revPBE, Reuss's bound, as under hydrostatic pressure predicts that CaB3O3(OH)5·4H2O (space group P2_1/c) (remark: it relaxed far from the starting structure) has a bulk modulus B of 13 GPa.
vdW-DF-cx predicts that AlB2-type HfB2 (space group P6/mmm) has a bulk modulus B of 260 GPa. In the lab, it shows a bulk modulus of 222 GPa.
r2SCAN, Reuss's bound at 300 K predicts that powellite (calcium molybdate) has a bulk modulus B of 79 GPa. Experimentally, it has a bulk modulus of 80.5 GPa (single crystal, 298 K, Reuss value from single-crystal elastic constants).
r2SCAN, Reuss's bound at 300 K gives filled skutterudite LaRu4P12 a bulk modulus B of 167 GPa. In the lab, it shows a bulk modulus of 172 GPa (powder, high-pressure synchrotron XRD).